Calculated properties

Calculations on Sr2GaSbO6 in #148 with r2SCAN yield a mass density of 6.30 g/cm^3, a ΔE vs. competing phases of -13 meV/atom and an atomization energy per atom of 5.07 eV/atom. Measurements on Sr2GaSbO6 (tetragonal, I4/m) find a density of 6.22 g/cm³.
With a learned potential, at 300 K with vibrations, on a structure that the potential relaxed and DFT didn't, we obtain for rock-salt BaSe in Fm-3m a volume at 300 K from a machine-learned potential including vibrational effects of 35.87 Å3/atom. Measurements on it find a volume of 35.94 Å³/atom (diffraction).
Calculations on CdZrF6 in Fm-3m with HSE06 yield a computed energy band gap of 8.20 eV.
Calculations on half-Heusler LiInSn in #216 with r2SCAN yield a G of 28 GPa and a modulus of elasticity in tension of 69 GPa.
Calculations on three-layer Aurivillius La2Bi2Ti3O12 with r2SCAN yield a mass density of 7.12 g/cm^3, a ΔE vs. competing phases of 2 meV/atom and an atomization energy per atom of 6.17 eV/atom.
Calculations on BaAuSb in #194 with r2SCAN yield a mass density of 8.06 g/cm^3, an atomization energy per atom of 3.75 eV/atom and a DOS at EF of 0.03 per eV per atom.
With HSE06, we obtain for CO2 in #167 a computed energy band gap of 7.83 eV.
With r2SCAN+U, we obtain for AgMn2O4 in #74 a max. atomic moment of 3.52 μ_B, a volume magnetization μ0M of 1.01 T and a lowest energy among non-FM spin configurations, referenced to FM of 12 meV per magnetic atom.
Calculations on RbLiMgI4 in I-4 with HSE06 yield a computed energy band gap of 4.82 eV.
Calculations on Tl2Ag3InTe4 in #132 with r2SCAN+rVV10 yield a volume of 29.2 Å3/atom.
With G0W0 with spin-orbit coupling, we obtain for Cs2TeSe4 in #63 a computed energy band gap of 1.98 eV.
Calculations on KCaBiF6 in #174 with HSE06 yield a volume of 14.1 Å3/atom.
Calculations on BeAl2GeO6 in #4 with r2SCAN yield a computed energy band gap of 5.24 eV.
Calculations on Gd2AuON in I-4m2 with r2SCAN yield a max. atomic moment of 6.83 μ_B, a volume magnetization μ0M of 0.00 T, a magnitude of the spin polarisation P at the Fermi energy of 0.0 % and a lowest energy among non-FM spin configurations, referenced to FM of -6 meV per magnetic atom.
Calculations on LiSr6Lu17O32 in #6 with HSE06 yield a mass density of 8.68 g/cm^3 and a ΔE vs. competing phases of 38 meV/atom.
With r2SCAN, we obtain for Ca2LaRuO6 in #4 a total magnetic moment per atom of 0.00 μB/atom.